{"formula": "L12 FeNi3", "xc": "CHGNet 0.3.0 (machine-learned potential)", "average volume per atom [Å^3/atom]": 10.9, "experimental value": "volume = 11.14 Å³/atom (diffraction)"}
{"formula": "Fe2Mn", "sg": "I4/mmm", "xc": "MACE-MPA-0 (machine-learned potential)", "average volume per atom [Å^3/atom]": 10.9}
{"formula": "B1 HfN", "case": "under an applied pressure of 6 GPa", "xc": "GGA-PBEsol", "average volume per atom [Å^3/atom]": 11.1, "experimental value": "HfN (Fm-3m) at ambient pressure: volume = 11.53 Å³/atom (diffraction)"}
{"formula": "ZrTa3Nb4N8", "sg": "P3m1", "case": "-0.75% biaxial strain in the (0001) plane", "xc": "WC", "calculated bandgap energy [eV]": 0.00}
{"formula": "In3GaP3As", "sg": "Pm", "xc": "GGA-PBE", "a-axis lattice constant [angstrom]": 7.234, "b-axis length [angstrom]": 4.168, "lattice parameter c [angstrom]": 7.250, "D_calc [g/cm3]": 4.691, "average nearest-neighbor distance [angstrom]": 2.503}
{"formula": "YScSi2O7", "sg": "C2", "xc": "RPBE", "average electron effective mass [m0]": 2.18}
{"formula": "tin sulfide (SnS)", "case": "2D slab, lattice fixed to that of PbS", "xc": "HSE06@PBE", "E_vac − E_CBM [eV]": 3.07}
{"formula": "rock-salt SiC", "sg": "Fm-3m", "xc": "LDA", "average volume per atom [Å^3/atom]": 8.0, "experimental value": "SiC (R3m): volume = 10.33 Å³/atom (diffraction)"}
{"formula": "Sr2ZnMoO6", "sg": "I4/m", "xc": "LDA (VWN)", "calculated bandgap energy [eV]": 2.20, "experimental value": "band gap = 2.7 eV (powder, diffuse reflectance)"}
{"formula": "Ta3NbN4", "sg": "Pmm2", "xc": "PET-OMat-S (machine-learned potential)", "shear modulus (VRH average) [GPa]": 218.5, "Young's modulus (Voigt–Reuss–Hill average) [GPa]": 539.1}
{"formula": "chromium niobium molybdenum carbide (CrNbMo2C2)", "sg": "P3m1", "xc": "PET-OMat-S (machine-learned potential)", "average volume per atom [Å^3/atom]": 12.3}
{"formula": "InBN2", "sg": "P3m1", "xc": "GW (G0W0 from PBE)", "calculated lowest direct bandgap [eV]": 1.523}
{"formula": "SiGe", "sg": "P-3m1", "case": "(0001) in-plane biaxial strain of +1.5%", "xc": "LAK", "average volume per atom [Å^3/atom]": 22.7}
{"formula": "Sr-Al-Ga compound SrAl2Ga2", "sg": "P-3m1", "xc": "PET-MAD-S 1.6 (machine-learned potential)", "C44 [GPa]": 29.29, "Poisson's ratio from the Hill-averaged bulk and shear moduli": 0.315, "longitudinal wave speed cL in a polycrystal [km/s]": 4.243, "shear sound speed (polycrystalline) [km/s]": 2.204, "ΘD (elastic) [K]": 254.8}
{"formula": "sodium lithium niobium oxide (NaLiNb2O6)", "sg": "R3", "case": "-3% uniaxial deformation along [0001]", "xc": "SevenNet-0 (machine-learned potential)", "E_strained − E_unstrained [meV atom⁻¹]": 4.943, "uniaxial stress (tension positive) [GPa]": -4.375}
{"formula": "GeZn2PSb", "sg": "P4mm", "xc": "vdW-DF-cx", "density of states N(E) averaged over approximately EF ± 0.2 eV [states/eV per atom]": 0.321}
{"formula": "zinc aluminum oxide (ZnAl2O4)", "sg": "Fd-3m", "case": "lattice fixed to that of ZnGa2O4", "xc": "r²SCAN", "Poisson's ratio from the Hill-averaged bulk and shear moduli": 0.218, "longitudinal wave speed cL in a polycrystal [km/s]": 8.047, "shear sound speed (polycrystalline) [km/s]": 4.832, "ΘD (elastic) [K]": 730.7}
{"formula": "AgCd", "sg": "Fd-3m", "xc": "r²SCAN", "lowest optical phonon frequency at Γ (imaginary shown as negative) [1/cm]": 96.35}
{"formula": "chromium manganese antimonide (CrMnSb2)", "sg": "P-3m1", "xc": "SevenNet-l3i5 (machine-learned potential)", "average volume per atom [Å^3/atom]": 20.3}
{"formula": "MgGePBi", "sg": "R3m", "case": "+0.8% uniaxial strain along [1-100]", "xc": "GGA-PBE", "remark": "doubtful: the k-mesh, or the interpolation on it, may be too coarse", "lattice parameter c [angstrom]": 27.93, "average transverse strain [%]": -0.092}
{"formula": "Zn2Al2O5", "sg": "P63/mmc", "xc": "PET-OMat-S (machine-learned potential)", "average volume per atom [Å^3/atom]": 10.6}
{"formula": "titanium tantalum niobium nitride (Ti2TaNbN4)", "sg": "P2/m", "xc": "r2SCAN+rVV10", "density of states N(E) averaged over approximately EF ± 0.2 eV [states/eV per atom]": 0.419}
{"formula": "Al8As7Sb", "sg": "Pm", "case": "+2.4% uniaxial strain along [010]", "xc": "GFN1-xTB (tight binding)", "average volume per atom [Å^3/atom]": 22.2}
{"formula": "Sn3PtSe8", "sg": "P-3m1", "case": "+2% biaxial strain in the (0001) plane", "xc": "LDA", "calculated bandgap energy [eV]": 0.00}
{"formula": "CoPdFe", "sg": "P-3m1", "xc": "GGA-PBEsol", "formation energy from the elements [eV/atom]": 0.08}
{"formula": "scandium tantalum oxide (ScTaO4)", "sg": "P21/c", "case": "(001) in-plane biaxial strain of -1.2%", "xc": "GGA-PBE", "average volume per atom [Å^3/atom]": 11.9}
{"formula": "magnesium zinc oxide (MgZn3O4)", "sg": "P3m1", "xc": "SevenNet-l3i5 (machine-learned potential)", "average volume per atom [Å^3/atom]": 12.4}
{"formula": "Mo-Ag compound MoAg", "sg": "Cmmm", "case": "+3% uniaxial deformation along [100]", "xc": "PET-OMAD-S (machine-learned potential)", "average volume per atom [Å^3/atom]": 15.7}
{"formula": "niobium arsenide (NbAs)", "sg": "I41md", "xc": "PET-OMAD-S (machine-learned potential)", "C44 [GPa]": 76.71}
{"formula": "sulvanite-type Cu3TaSe4", "case": "-1.5% uniaxial deformation along [111]", "xc": "PET-OMat-S (machine-learned potential)", "E_strained − E_unstrained [meV atom⁻¹]": 0.647, "uniaxial stress (tension positive) [GPa]": -0.603}
{"formula": "Ba3CaSb2O", "sg": "P4/mmm", "xc": "GGA-PBEsol", "formation energy from the elements [eV/atom]": -1.22}
{"formula": "PtSi", "sg": "Pm-3m", "xc": "GGA-PBEsol", "density of states N(E) averaged over approximately EF ± 0.2 eV [states/eV per atom]": 0.327, "⟨vF⟩ [10⁵ m/s]": 9.716}